{"compound": "TaW2Mo2", "space_group": "Cm", "method": "DFT (PBEsol)", "mean density of states in a window of roughly ±0.2 eV centred on EF [states/eV per atom]": 0.421}
{"compound": "B1 YBi", "method": "DFT (PBEsol)", "mean density of states in a window of roughly ±0.2 eV centred on EF [states/eV per atom]": 0.153, "mean Fermi velocity ⟨vF⟩ [10⁵ m/s]": 7.386, "Voigt–Reuss–Hill shear modulus [GPa]": 33.73, "Young's modulus E in the Hill approximation [GPa]": 85.14, "elastic stiffness c11 [GPa]": 146.9, "elastic stiffness c12 [GPa]": 16.08}
{"compound": "Fe1 O4 V1", "space_group": "Cmmm, #65", "system": "at 15 GPa", "method": "DFT (PBEsol)", "mean density of states in a window of roughly ±0.2 eV centred on EF [states/eV per atom]": 0.654, "DOS spin polarization near EF [%]": -64.92, "largest single-site spin moment (m_max) [Bohr magnetons]": 1.335, "measured": "Fe1 O4 V1 (P-1) at ambient pressure: ordered moment 4.51 μB (for Fe, the largest of three sites, along the ellipse's major axis, at 2 K, by neutron diffraction)"}
{"compound": "Ni1 O3 Sc1", "space_group": "P4mm, #99", "method": "DFT (LDA)", "mean density of states in a window of roughly ±0.2 eV centred on EF [states/eV per atom]": 0.288}
{"compound": "TaPtSe2Te2", "space_group": "Pm", "method": "DFT (PBE)", "mean density of states in a window of roughly ±0.2 eV centred on EF [states/eV per atom]": 0.582}
{"compound": "Fe2 Hf1 O6 Sr1", "space_group": "R32, #155", "system": "lattice parameters set to SrAl2HfO6 values", "method": "DFT (PBEsol)", "mean density of states in a window of roughly ±0.2 eV centred on EF [states/eV per atom]": 0.430, "DOS spin polarization near EF [%]": -66.29, "largest single-site spin moment (m_max) [Bohr magnetons]": 2.485}
{"compound": "Nb1 S1 Se1", "system": "freestanding sheet", "method": "DFT (PBE)", "mean density of states in a window of roughly ±0.2 eV centred on EF [states/eV per atom]": 0.935, "average in-plane Young's modulus of the sheet [N/m]": 84.37}
{"compound": "As2 Ta1 W1", "space_group": "Pmm2, #25", "system": "-3.6% biaxial (100) strain at constant perpendicular cell length", "method": "DFT (PBEsol)", "mean density of states in a window of roughly ±0.2 eV centred on EF [states/eV per atom]": 0.365, "mean Fermi velocity ⟨vF⟩ [10⁵ m/s]": 4.642, "E_strained − E_unstrained [meV per atom]": 74.89, "average of the two in-plane principal stresses (tension taken as positive) [GPa]": -22.04}
{"compound": "Ge1 Pd1 Pt1 Si1", "space_group": "P21/m, #11", "system": "lattice parameters set to PtNiGeSi values", "method": "DFT (r2SCAN)", "mean density of states in a window of roughly ±0.2 eV centred on EF [states/eV per atom]": 0.239}
{"compound": "Fe3 Ni3 Pt1", "space_group": "R3m, #160", "system": "+2.4% biaxial (0001) strain at constant perpendicular cell length", "method": "DFT (LDA)", "mean density of states in a window of roughly ±0.2 eV centred on EF [states/eV per atom]": 1.072, "DOS spin polarization near EF [%]": -66.95, "largest single-site spin moment (m_max) [Bohr magnetons]": 2.798}
{"compound": "Mo2CoPdSi2", "space_group": "R-3m", "system": "on the lattice of Mo2CoNiSi2", "method": "DFT (r2SCAN)", "mean density of states in a window of roughly ±0.2 eV centred on EF [states/eV per atom]": 0.666}
{"compound": "Cu2 La1 Si2", "space_group": "I4/mmm, #139", "method": "DFT (PBEsol)", "mean density of states in a window of roughly ±0.2 eV centred on EF [states/eV per atom]": 0.277}
{"compound": "Fe2Co4SbSi", "space_group": "R-3m", "method": "DFT (PBE)", "remark": "doubtful", "mean density of states in a window of roughly ±0.2 eV centred on EF [states/eV per atom]": 0.610}
{"compound": "θ-TaN", "space_group": "P-6m2, #187", "system": "uniaxial strain ∥ [1-100]: +2.4%", "method": "revPBE", "mean density of states in a window of roughly ±0.2 eV centred on EF [states/eV per atom]": 0.027, "E_strained − E_unstrained [meV per atom]": 10.37, "uniaxial tensile stress (negative in compression) [GPa]": 12.66}
{"compound": "Ag4 P1 Sb1 Sr1", "space_group": "R3m, #160", "system": "-2% (0001) biaxial strain", "method": "DFT (PBEsol)", "mean density of states in a window of roughly ±0.2 eV centred on EF [states/eV per atom]": 0.191, "E_strained − E_unstrained [meV per atom]": 9.360, "average of the two in-plane principal stresses (tension taken as positive) [GPa]": -3.613}
{"compound": "PdNiCu2Sn4", "space_group": "P-3m1", "method": "DFT (r2SCAN)", "mean density of states in a window of roughly ±0.2 eV centred on EF [states/eV per atom]": 0.346}
{"compound": "Si5C3", "space_group": "Pm", "system": "at 12 GPa", "method": "GFN1-xTB (tight binding)", "mean density of states in a window of roughly ±0.2 eV centred on EF [states/eV per atom]": 0.232}
{"compound": "Gd1 Ir2 K1 S6", "space_group": "P4/mmm, #123", "system": "at 4 GPa", "method": "PBEsol+U", "mean density of states in a window of roughly ±0.2 eV centred on EF [states/eV per atom]": 0.770, "DOS spin polarization near EF [%]": -2.08}
{"compound": "Si4 Ta1 Ti1", "space_group": "F222, #22", "method": "DFT (PBE)", "mean density of states in a window of roughly ±0.2 eV centred on EF [states/eV per atom]": 0.255}
{"compound": "N3 Nb2 Ti1", "space_group": "Immm, #71", "system": "uniaxial strain ∥ [001]: -1%", "method": "DFT (PBE)", "mean density of states in a window of roughly ±0.2 eV centred on EF [states/eV per atom]": 0.457, "E_strained − E_unstrained [meV per atom]": 1.126, "uniaxial tensile stress (negative in compression) [GPa]": -3.307}
{"compound": "fcc Cu", "method": "DFT (PBE)", "mean density of states in a window of roughly ±0.2 eV centred on EF [states/eV per atom]": 0.305, "mean Fermi velocity ⟨vF⟩ [10⁵ m/s]": 10.89, "Voigt–Reuss–Hill shear modulus [GPa]": 50.48, "Young's modulus E in the Hill approximation [GPa]": 135.3, "elastic stiffness c11 [GPa]": 176.0, "elastic stiffness c12 [GPa]": 124.0, "measured": "shear modulus 46 GPa (99.90% pure), Young's modulus 124 GPa (fcc), C11 168.3 GPa (fcc), C12 119.9 GPa (fcc, single crystal, 298 K, adiabatic)"}
{"compound": "Ge3 Ni2 Si1 Zr2", "space_group": "Pm, #6", "method": "PW91", "mean density of states in a window of roughly ±0.2 eV centred on EF [states/eV per atom]": 0.311}
{"compound": "Co1 K2 Ni1 O4", "space_group": "P-3m1, #164", "method": "DFT (PBEsol)", "remark": "doubtful", "mean density of states in a window of roughly ±0.2 eV centred on EF [states/eV per atom]": 0.278, "DOS spin polarization near EF [%]": 78.14}
{"compound": "Al1 Cu2 Ru1", "space_group": "Fm-3m, #225", "method": "DFT (LDA)", "mean density of states in a window of roughly ±0.2 eV centred on EF [states/eV per atom]": 0.575, "mean Fermi velocity ⟨vF⟩ [10⁵ m/s]": 3.904}